Within vdW-DF2, tetragonal YTeCl (P4/nmm) is found to have a lowest Γ-point phonon frequency excluding acoustic modes (imaginary reported as negative) of 69.38 cm-1.
Within r2SCAN+D3(BJ), 1T-SiTe2 (P-3m1) is found to have a DOS within ~0.2 eV of EF of 0.396 states/eV per atom and a Fermi-surface average of vF of 5.185 10⁵ m/s.
Within LDA, YSi2 (P6/mmm) is found to have a lowest Γ-point phonon frequency excluding acoustic modes (imaginary reported as negative) of 129.9 cm-1.
tetragonal ordered Cs0.5Rb0.5LiTe (P4mm) was studied in PBEsol, where its cell volume per atom equals 32.7 A^3/atom.
Within HSE06, cubic Li3SO4F (P-43m) is found to have a theoretical density of 2.465 g/cm^3, an avg. NN distance rNN of 1.788 Å, a lattice constant a of 4.506 Å and a mean separation ⟨d⟩ between lithium and its 6 closest neighbors of 2.191 Å.
Within LDA, tetragonal ordered Hg0.2Zn0.8Te (I-4m2) is found to have a calculated electronic band gap of 0.42 eV.
Within B3LYP, cubic NSe2 (Im-3) is found to have a calculated minimum direct energy gap of 1.157 eV.
Within SOGGA11, cubic Hf3SiO8 (P-43m) (in the Hf3GeO8 lattice) is found to have a calculated electronic band gap of 4.50 eV.
rhombohedral ordered Zn0.25Hg0.75S0.5Te0.5 (R3m) was studied in PBEsol, where its bulk elastic modulus equals 51 GPa.
monoclinic TaLu2LiO6 (P21/c) (in the LiLa2TaO6 lattice) was studied in r²SCAN, where its avg. NN distance rNN equals 2.069 Å and its mean bond length between the Lu site and its 8 nearest neighbours equals 2.504 Å.
wurtzite SiC (-4.5% strain applied along the [0001] axis) was studied in SevenNet-0 (machine-learned potential), where its cell volume per atom equals 10.2 A^3/atom. Experimentally, unstrained SiC (P63mc) has a volume of 10.34 Å³/atom (diffraction).
rhombohedral Cu2NiSr (R-3m) was studied in r²SCAN, where its formation energy per atom equals -0.04 eV per atom.
Ba4Hf3O10 (I4/mmm) (+2.25% shear strain between [100] and [001]) was studied in r²SCAN, where its calculated electronic band gap equals 4.18 eV.
Within PBEsol+U, BaRuAsO6 (P312) (remark: not the ground state) is found to have a DOS within ~0.2 eV of EF of 0.344 states/eV per atom, a spin polarization P close to the Fermi level of 60.37 % and a largest on-site spin moment of 1.734 Bohr magnetons.
Within PBEsol, TaWCN (Pmm2) (remark: without LO-TO splitting) is found to have a highest optical phonon frequency at Γ of 686 cm-1.
Within PBEsol, NiGe (P63/mmc) (remark: without LO-TO splitting) is found to have a highest optical phonon frequency at Γ of 323 cm-1.
orthorhombic ordered Ba0.5Sr0.25Ca0.25 (Cmm2) was studied in PET-MAD-S 1.6 (machine-learned potential), where its bulk elastic modulus equals 12 GPa.
Within r²SCAN, orthorhombic GaPdLa2 (Amm2) is found to have a formation energy per atom of -0.71 eV per atom.
monoclinic MgLiCsS2 (C2/m) was studied in HSE06 (remark: without LO-TO splitting), where its highest optical phonon frequency at Γ equals 414 cm-1.
tetragonal PbBeSb2 (I-42d) (+2% biaxial strain parallel to (100)) was studied in r2SCAN-L, where its DOS within ~0.2 eV of EF equals 0.122 states/eV per atom, its E_strained − E_unstrained equals 4.665 meV per atom and its average in-plane stress (tensile positive) equals 1.242 GPa.
Within GFN1-xTB (tight binding), TiSi4C5 (I-4) (remark: doubtful) is found to have an electron band mass of 7.70 m_e.
Within MACE-MPA-0 (machine-learned potential), orthorhombic ordered SrNiSi2.5Ge0.5 (Amm2) (at 4 GPa) is found to have a cell volume per atom of 17.1 A^3/atom.
Within r2SCAN+rVV10+SOC, Cd4ZnSeTe4 (I-4m2) is found to have a formation energy per atom of -0.54 eV per atom.
tetragonal Mg2BaH6 (P4/mmm) was studied in PET-OMAD-S (machine-learned potential), where its cell volume per atom equals 13.6 A^3/atom.